Calculated properties

compound; symmetry; case; measured; functional; remark; result
Sc5Ga4; C2/m; -; -; LDA; -; density of states within about 0.2 eV of the Fermi level 0.716 states/eV per atom
Ba2PbMoO6; C2/m; -; -; LAK; doubtful; mean electron mass 0.65 electron masses
MoPt2Cd; P4/mmm; on the lattice of CrPt2Cd; -; HISS; -; theoretical band gap 0.00 eV
NiAg2CuO4; P2/m; -0.5% biaxial strain in the (001) plane; -; CHGNet 0.3.0 (machine-learned potential); -; "energy relative to the unstrained cell 0.209 meV/atom; mean in-plane stress, positive in tension -0.570 GPa"
anatase TiO2; #141; biaxial ε_∥ = +2%, (001) plane; unstrained TiO2 (anatase, I41/amd): static permittivity = 31 (average over directions); PBEsol; doubtful; static permittivity 84.8
Ta2TiMoSi4; Pmm2; -1% uniaxial strain along [010]; -; HSE06; -; volume 15.2 Å³ per atom
Na2HgSiS3Se; #8; -; -; PBEsol; -; elastic Debye temperature 205.4 K
Y5ScZn6 intermetallic; #71; -; -; r²SCAN+D3(BJ); -; density of states within about 0.4 eV of the Fermi level 0.772 states/eV per atom
Rb4O8ICl3; #44; uniaxially strained by +1% along [010]; -; r2SCAN; -; mean electron mass 0.88 electron masses
Ti3Mn5Co3Zn intermetallic; #156; -; -; PBEsol; -; energy of formation -0.27 eV per atom
LiSc2BiO6 (lithium scandium bismuth oxide); #146; biaxial ε_∥ = -1.5%, (0001) plane; -; PBEsol; -; theoretical band gap 2.25 eV
CaCoNiSi2; I-4; -; -; SevenNet-0 (machine-learned potential); -; energy of formation -0.65 eV per atom
MoP2; C2/m; +2.4% uniaxial strain along [001]; unstrained MoP2 (orthorhombic Cmc21): band gap = 0 eV (metallic, no gap); PBEsol; -; theoretical band gap 0.00 eV
tetragonal spinel ZnV2O4; -; biaxial ε_∥ = +1%, (100) plane; -; BEEF-vdW; -; net moment 0.00 μB per atom
CuInSi2O6; R3; -0.5% biaxial strain in the (0001) plane; -; HSE06; -; theoretical band gap 2.24 eV
Nb3P2 (niobium phosphide); #127; -; -; OFR2; -; volume 15.3 Å³ per atom
Sn4Si9C; #8; -; -; PBEsol; -; theoretical band gap 0.00 eV
BaRhSO6; P312; +1.5% shear strain between [0001] and [11-20]; -; HSE06; -; largest spin moment on one atom 0.643 μB
YGeTaO6; #102; -; -; SevenNet-0 (machine-learned potential); -; bulk modulus 179 GPa
Ba2OsCoO6 (barium osmium cobalt oxide); #225; -; -; MACE-MPA-0 (machine-learned potential); not the ground state; lowest optical phonon at the zone centre (negative if imaginary) 96.59 cm⁻¹
Ca2LiZn3Al4 intermetallic; #115; -; -; PBEsol; doubtful; density of states within about 0.2 eV of the Fermi level 0.392 states/eV per atom
CdZnS2; P3m1; +2% biaxial strain in the (0001) plane; -; PET-OMAD-S+D3(BJ) (machine-learned potential); -; "energy relative to the unstrained cell 5.962 meV/atom; mean in-plane stress, positive in tension 2.182 GPa"
Na2ZrSO6; R-3; -; -; HSE06; -; theoretical smallest direct gap 4.849 eV
rock-salt NpSb; -; -; volume = 30.58 Å³/atom (diffraction); HSE06; -; volume 30.2 Å³ per atom
Sr2HgAsSb; #36; -; -; BEEF-vdW; -; volume 32.6 Å³ per atom
NaMnPO5; P-1; -; -; PBEsol+DMFT; -; "largest lasting moment of a d shell in the paramagnet 2.885 μB; largest instantaneous moment of a d shell 3.082 μB"
Pb3HgTe4 (lead mercury telluride); #123; -; -; SCAN; -; "reflectance at 589 nm 63.04 %; refractive index at 589 nm 4.526; extinction coefficient at 589 nm 4.295; refractive index at 193 nm 1.331; extinction coefficient at 193 nm 1.200"
Mn4FeRu3Ni4Ga4; P-43m; +0.75% uniaxial strain along [111]; -; r2SCAN; -; net moment 1.03 μB per atom
In3Ga5Sb5As3; #25; -; -; r2SCAN; -; energy of formation -0.27 eV per atom
Cd6S2Se3Te; #8; biaxial ε_∥ = +1.6%, (001) plane; -; HSE06; -; theoretical band gap 1.27 eV
CrFe2Pt intermetallic; #119; -; -; LDA; doubtful; orbital moment of the most magnetic element 0.067 μB
MnFe5Pt2 intermetallic; #139; -; -; PBEsol; -; net moment 2.10 μB per atom